DFT results

compound	space group	system	measured	method	remark	result
Zn4GaSi	Pmmm	on the lattice of Zn4GaAl	-	SG4	-	DOS near E_F (about ±0.2 eV) 0.326 states/eV per atom
HfSnPtSe6	R3	-	-	PET-OMat-S+D3(BJ) (machine-learned potential)	-	C44 14.42 GPa; isotropic Poisson ratio (VRH) 0.384
wolframite-type GaTaO4	P2/c	-2.4% biaxial strain in the (001) plane	-	r2SCAN	-	E_strained − E_unstrained 15.60 meV per atom; average in-plane normal stress (+ tensile, − compressive) -10.18 GPa
radium lanthanum bismuth oxide Ra2LaBiO6	C2/m	-	-	PET-MAD-S 1.6 (machine-learned potential)	-	K_0 111 GPa
ordered In0.25Ga0.75Sb0.75As0.25	Pmm2	+0.75% axial strain in the [100] direction	-	r2SCAN	-	lowest ω_opt(Γ) (< 0 if imaginary) 43.82 1/cm
ferroelectric orthorhombic hafnia	-	under biaxial strain of -2% in the (100) plane	unstrained HfO2 (P21/c): highest zone-centre phonon = 773 cm⁻¹ (Raman scattering)	r2SCAN	without LO-TO splitting	highest phonon wavenumber at q = 0 (without LO–TO splitting) 764 1/cm
ordered Al0.5In0.5P0.25As0.75	C2/m	-	-	LDA	-	computed bandgap 0.00 eV
Ta3Mn3Ir3Al2Tl	Imm2	under biaxial strain of -1.5% in the (001) plane	-	r2SCAN	-	computed bandgap 0.38 eV
silver tin antimonide AgSn2Sb	R3m	-	-	r2SCAN	-	DOS near E_F (about ±0.2 eV) 0.473 states/eV per atom; mean magnitude of the group velocity on the Fermi surface 8.737 10⁵ m/s; Drude plasma energy ħω_p averaged over directions 6.762 eV; unscreened plasma energy in the basal plane 5.663 eV; c-axis unscreened plasma energy 8.545 eV; orientationally averaged ρλ figure of merit 11.30 10⁻¹⁶ Ω m²
B2PAs	P-4m2	at 8 GPa	-	PBEsol	-	atomic volume 12.0 Å³ per atom
ordered Ga0.5Al0.5Se	Pnma	-	-	r2SCAN	-	lowest ω_opt(Γ) (< 0 if imaginary) 29.96 1/cm; average lattice thermal conductivity at 300 K 1.870 W/(m·K); directionally averaged lattice thermal conductivity at 300 K without isotope scattering 1.885 W/(m·K)
LaHgSi	I41md	-	-	PBEsol	-	DOS near E_F (about ±0.2 eV) 0.614 states/eV per atom; VRH shear modulus G 49.35 GPa; E_Hill 123.7 GPa; C11 134.3 GPa; C12 53.05 GPa; C13 53.19 GPa
Nb-Al-Co compound NbAlCo4	F-43m	-	-	HSE06	doubtful	lowest ω_opt(Γ) (< 0 if imaginary) 116.5 1/cm
Hg7S2Se2Te3	R3m	-	-	r2SCAN	without LO-TO splitting	highest phonon wavenumber at q = 0 (without LO–TO splitting) 244 1/cm
Hf2NS	P63/mmc	-	-	HSE06	doubtful: it includes the strain energy of another functional's geometry	ΔE_f -1.57 eV atom⁻¹
Cu2Pt3	P-3m1	-	-	PBEsol	without LO-TO splitting	highest phonon wavenumber at q = 0 (without LO–TO splitting) 255 1/cm